Mn(N2H5)2(SO4)2 (P-1): theory against experiment

Curie-Weiss temperature. Calculations give -8.5 K with r²SCAN+U+rVV10. Experiment gives -5.5 K (powder, magnetic susceptibility).

Néel temperature. Calculations give 2.2 K with r²SCAN+U+rVV10. Measurements give 2.09 K (powder, heat capacity).

Volume. Calculations give 8.7 Å³/atom with r²SCAN+U+rVV10. Measurements give 8.91 Å³/atom (120 K, diffraction).